With PET-OMAD-S (machine-learned potential), we obtain for Pb4SnSTe4 (R3m) a volume of 31.3 Å³/atom.
Calculations on Ti2MoSi6 (C222) with r2SCAN meta-GGA yield a volume of 13.7 Å³/atom.
With HSE06 hybrid DFT, we obtain for NiTa3W2 (P4/mmm, tetragonal) a volume of 16.0 Å³/atom.
In experiments on CoZr2 (I4/mcm), the volume is 18.62 Å³/atom (diffraction). Calculations on CoZr2 (I4/mcm, tetragonal) with DFT-LDA yield a volume of 17.1 Å³/atom.